DFT results

Within DFT-LDA, Cs₃Sn₂PbI₉ (No. 164) (remark: doubtful: it includes the strain energy of another functional's geometry) is found to have an enthalpy of formation of -1.24 eV/atom.

Cu3Au-type PdAu₃ was studied in DFT (PBEsol), where its V/N equals 16.3 A^3/atom.

A neutral aluminum vacancy defect (VAl) (site 1 of 2) in InGaAlSb₃ (No. 1) (24 atoms per supercell, pure elements as reference) was studied in SevenNet-0 (machine-learned potential), where its formation energy equals 1.33 eV.

A sheet of Hf2N2ClBr (R3m) (2 layers) was studied in DFT-LDA (remark: doubtful), where its electron affinity χ equals 4.20 eV.

Within DFT (PBEsol), LaYSb₂(11-20) (No. 166) (slab thickness = 6.8 Å) is found to have a vacuum work function of 3.44 eV.

ordered W₀.₂Mo₀.₈(110) (No. 87) (slab thickness = 9.9 Å) was studied in r2SCAN meta-GGA, where its vacuum work function equals 3.84 eV.

Within HSE06 hybrid DFT, a neutral aluminum vacancy defect (VAl) (next to 3 As and 1 Sb) in ordered AlAs₀.₅Sb₀.₅ (No. 156) (supercell of 36 atoms) is found to have a computed max. energy gap near EF of 0.801 eV, a total magnetic moment per cell of 1 μ_B and a maximum spin magnetic moment on a single atom of 0.066 μ_B.

Within DFT (PBEsol), PdAuSn₈ (No. 21) (remark: without LO-TO splitting) is found to have a highest-frequency Γ mode without LO–TO splitting of 158 cm⁻¹.

Within PW91, CoAuSi₂ (No. 31) is found to have an enthalpy of formation of -0.06 eV/atom.

Within DFT (PBE), lithium nickel oxide(001) (No. 141) (slab thickness = 4.2 Å) is found to have a density of states within about 0.2 eV of the Fermi energy of 0.602 states/eV per atom.

Zr₂TiWSi₈ (No. 21) was studied in DFT (PBE), where its ρ equals 5.814 g/cm³, its mean nearest-neighbour distance equals 2.581 Å, its unit cell dimension a equals 8.470 Å, its b lattice parameter equals 8.756 Å, its unit-cell parameter c equals 4.920 Å and its Zr–neighbour distance averaged over the 14 closest atoms equals 2.906 Å.

rock-salt calcium telluride(001) (slab thickness = 15.7 Å) was studied in HSE06 hybrid DFT, where its computed band gap equals 2.45 eV. Experiment gives bulk CaTe (Fm-3m) an optical gap of 4.1 eV.

Within PBE+D3(BJ), neutral tellurium on the gallium site (TeGa) (site 2 of 4) in Ga₄TeSe₂S (No. 156) (supercell of 32 atoms) is found to have a total magnetic moment per cell of 1 μ_B and a maximum spin magnetic moment on a single atom of 0.196 μ_B.

Within HSE06@PBE, a neutral N vacancy in a sheet of AlN (32-atom cell) is found to have an ionisation energy of 3.12 eV.

MnZrO₃ (No. 148) was studied in DFT-LDA, where its maximum spin magnetic moment on a single atom equals 4.679 μ_B.

Within DFT (PBE), polar orthorhombic zirconium dioxide(100) (slab thickness = 5.3 Å) (remark: doubtful: a label or description may not fit the structure that was computed) is found to have an electron affinity χ of 3.33 eV. Measurements on ZrO2 (phase not stated) find an electron affinity of 2.07 eV.

Neutral aluminum on the copper site (AlCu) in PtCuAl₄ (No. 97) (supercell of 24 atoms) was studied in r2SCAN meta-GGA, where its density of states within about 0.4 eV of the Fermi energy equals 0.342 states/eV per atom.

Within PBE0@PBE, Pb₃S₂Se (No. 164) is found to have a computed max. energy gap near EF of 1.185 eV and a computed highest occupied to lowest unoccupied eigenvalue gap of 1.185 eV.

Within PET-MAD-S 1.6 (machine-learned potential), MgVPO6 (Cm) (remark: doubtful: the cell and its end members may not have kept one structure) is found to have an energy of mixing ΔE_mix (reference states: MgV₂O₆ and MgP₂O₆, both in space group C2/m) of -11.46 meV/atom.

Hf₂TiC₃(10-10) (No. 164) (slab thickness = 8.3 Å) was studied in DFT (PBE), where its density of states within about 0.2 eV of the Fermi energy equals 0.542 states/eV per atom.

Within SCAN, delta-WN (P-6m2) is found to have a density of states within about 0.4 eV of the Fermi energy of 0.499 states/eV per atom.

NbW₂Si₆(100) (No. 12) (slab thickness = 11.9 Å) was studied in DFT (PBE), where its computed band gap equals 0.00 eV.

Within DFT (PBEsol), ZnCd₂Hg₃S₃Te₃(010) (No. 8) (slab thickness = 6.5 Å) is found to have an ionisation energy of 5.34 eV.

Within DFT (PBEsol), a neutral In vacancy (site 1 of 2) in Ni6In2BiSb (P2) (30-atom cell, from the pure elements) is found to have a formation energy of 2.76 eV.